ZrIBr [R3m, #160] by r2SCAN+D4 -> atomic volume 28.4 A^3/atom
KBiAs [C2/m, #12] by r2SCAN+rVV10 -> atomic volume 34.5 A^3/atom
LiCu₂NbSe₄ [I4̄, #82] by r2SCAN+rVV10 -> atomic volume 22.3 A^3/atom
ferroelectric orthorhombic HfO₂, no spin by r2SCAN -> atomic volume 11.1 A^3/atom; vs experiment: HfO2 (P21/c): volume = 11.53 Å³/atom (diffraction)